Simulation summary

r2SCAN+rVV10 gives rhombohedral zinc indium sulfide a volume of 22.7 Å³ per atom. Experiment gives it a volume of 22.65 Å³/atom (diffraction).

GGA-PBE predicts that Ni3SeS [R3] has a crystallographic density Dx of 6.65 g/cm^3, a formation energy with respect to competing phases of 4 meV atom⁻¹, a cohesive energy Ec of 4.31 eV/atom and a density of states at the Fermi level of 0.43 per eV per atom.

r2SCAN+U gives rhombohedral Mn2TiMoO6 [R3, No. 146] (remark: the magnetic order is undecided) a maximum local magnetic moment of 4.16 μ_B, a volume magnetization μ0M of 0.00 T and an energy by which FM order is favored over the best competing order of -50 meV per magnetic atom.

r²SCAN predicts that trigonal Ca3Mg3Sb4 [P3m1, No. 156] has a net magnetic moment μ of 0.00 μ_B/atom.